At the r²SCAN level, a neutral Zn vacancy in Sc2Zn2O5 in P-3m1 (36-atom cell) shows a theoretical maximum bandgap in the neighbourhood of the Fermi energy of 3.339 eV and a theoretical energy gap between occupied and unoccupied states of 0.000 eV.
At the MVS level, PtNi3Si4 in P21/m shows a N(E) within ~0.4 eV of E_F of 0.272 states/eV per atom.
According to GGA-PBEsol, monoclinic Ca6S3SeTe2 in C2 has an average volume per atom of 25.8 Å3/atom.
According to LDA, the (0 1 0) surface plane of orthorhombic Pb4Se2SnTe3 in Imm2 (slab thickness = 9.5 Å) has a theoretical band-gap energy of 0.62 eV.
According to HSE06, the (0 1 0) surface plane of orthorhombic Br3KTl2 in Immm (slab thickness = 6.5 Å) has an E_surf of 0.07 J/m2.
Measurements on Mg0.5Zn0.5O (alloy) find a band gap of 4.5 eV (film). At the LDA level, the (100) surface of MgZnO2 in P4/nmm (6.0 Å film) shows a theoretical band-gap energy of 0.74 eV.
According to GGA-PBEsol, C substituting for N (next to 3 Hf and 3 Nb) in HfTiNbN3 in P3m1 (1 in 27) (remark: doubtful: the result may have an error that comes from the set-up or the analysis) has a N(E) within ~0.4 eV of E_F of 0.392 states/eV per atom.
At the HSE06 level, In3AlAs3Sb in Pmm2 shows a theoretical maximum bandgap in the neighbourhood of the Fermi energy of 0.688 eV and a theoretical energy gap between occupied and unoccupied states of 0.688 eV.
At the r²SCAN level, Cd_Hf (4-fold site) in tetragonal Hf3Si2 in P4/mbm (Cd doping level: 8.33%) shows a N(E) within ~0.4 eV of E_F of 0.479 states/eV per atom.
According to GGA-PBEsol, a neutral S-on-Se antisite in KBiSSe in R3m (28-atom cell) has a theoretical maximum bandgap in the neighbourhood of the Fermi energy of 1.265 eV and a theoretical energy gap between occupied and unoccupied states of 1.265 eV.
When bulk BrCl2CsPb (alloy, Pnma) is measured, the band gap is 2.88 eV. According to HSE06, the (1 0 0) surface plane of tetragonal BrCl2CsPb in P4/mbm (slab thickness = 7.7 Å) has a theoretical lowest direct band-gap energy E_dir of 3.629 eV.
At the r2SCAN+D3(BJ) level, monoclinic ordered W0.6Mo0.4S1.4Se0.6 in Cm shows a length of lattice vector a of 24.00 Å, a b of 3.209 Å and a c lattice constant of 7.305 Å.
According to HSE06, orthorhombic AuBr3Rb4 in Cmmm has a length of lattice vector a of 9.941 Å, a b of 14.04 Å and a c lattice constant of 4.953 Å.
At the LDA level, the (1 0 0) surface plane of tetragonal Br2Cl4Cs2Te in I4/mmm (slab thickness = 15.1 Å) (remark: doubtful: it includes the strain energy of another functional's geometry) shows an E_surf of 0.15 J/m2.
At the r²SCAN level, tetragonal BaGa4Zn3 in P4/mmm shows a length of lattice vector a of 4.451 Å and a c lattice constant of 8.159 Å.
At the MS-PBEl level, the (11-20) surface of RuPt2Al4 in R-3m (10.5 Å film) shows a work function of 4.82 eV.
At the optB88-vdW level, the (0001) surface plane of rhombohedral CaIrO3 in R-3 (slab thickness = 4.8 Å) (remark: doubtful: it includes the strain energy of another functional's geometry) shows an E_surf of 1.07 J/m2.
According to HSE06, neutral W_Al (site 1 of 2) in trigonal AlN2W in P3m1 (supercell size: 32 atoms, reference: pure elements) (remark: doubtful: it includes the strain energy of another functional's geometry) has an E_f of 2.52 eV.
According to HSE06, orthorhombic Pd3Sr2 in Cmce has a N(E) within ~0.2 eV of E_F of 0.200 states/eV per atom.
According to r²SCAN, the (001) surface of In4GaTe5 in Immm (10.8 Å film) has a work function of 4.54 eV.
According to GGA-PBEsol, the (0001) surface plane of trigonal Mn2Ni9Pt in P-3m1 (slab thickness = 12.3 Å) has an E_surf of 2.36 J/m2.
At the HSE06 level, the (0 1 0) surface plane of monoclinic FeN6Ti5 in C2/m (slab thickness = 13.4 Å) (remark: not the ground state) shows a theoretical band-gap energy of 0.00 eV.
At the r²SCAN level, a neutral Zr-on-Au antisite in Zr2AuAg in P4mm (32-atom cell) (remark: doubtful: the result may have an error that comes from the set-up or the analysis) shows a mean outward relaxation of the nearest neighbours around the defect of 0.019 Å.
At the HSE12s level, orthorhombic IrNb6W in Amm2 shows a N(E) within ~0.4 eV of E_F of 0.614 states/eV per atom.